Calculated properties

At the DFT (PBE) level, OsB (P6_3/mmc, No. 194) shows a cell volume per atom of 10 Å3/atom.

At the r2SCAN meta-GGA level, the CaPtAl4Si2(0001) surface (P-3m1, No. 164) (same orientation, cut at a different position) shows a surface energy per unit area of 1.2 J/m2.

At the r2SCAN+rVV10 level, Mo2SeCl2 (Cmcm, No. 63) shows an E_form of -0.9 eV/atom.

According to r2SCAN+rVV10, B2 LiMg (Pm-3m) has a cell volume per atom of 20 Å3/atom.

According to r2SCAN, cubic-phase GaN containing 10^15 magnesium atoms/cm³ and 10^19 indium atoms/cm³, grown in 10^0 bar of hydrogen at 860 °C (anion share 1) and subsequently heat-treated at 850 °C (remark: hydrogen from H2 or its compound with the anion, whichever gives it the lower chemical potential) has a Fermi level at 300 K of 0.297 eV and an acceptor binding energy of 0.127 eV.

At the r2SCAN+rVV10 level, GaZrCl (P4/nmm, No. 129) shows a magnetization M of 0.0 μB/atom.

At the r2SCAN meta-GGA level, Rb2CF6 (I-42m, No. 121) shows an E_form of -2.3 eV/atom.

At the DFT (PBE) level, LiLaSn (F-43m, No. 216) shows a ρ of 5.43 g/cm³, an E_hull (compound itself excluded from the hull) of 146 meV/atom, a cohesive energy of 3.54 eV/atom and a N(EF) of 0.14 per eV per atom.

According to r2SCAN meta-GGA, Mg(ClO4)2 (P2_1/c, No. 14) has a cell volume per atom of 13 Å3/atom. Experimentally, Mg(ClO4)2 (P21/c) has a volume of 12.82 Å³/atom (296 K, diffraction).

At the HSE06 defect energies in mass action level, WS2, doped with 10^20 cm⁻³ Ta, grown at 900 °C with anion share 0.8 (remark: an upper limit) shows a base-10 logarithm of the compensating charge per cubic centimeter of 12.

At the r2SCAN+rVV10 level, Al2TeS2 (I4_1md, No. 109) shows a magnetization M of 0.0 μB/atom.

At the r2SCAN+rVV10 level, NaCl-type SrO shows a magnetization M of 0.0 μB/atom.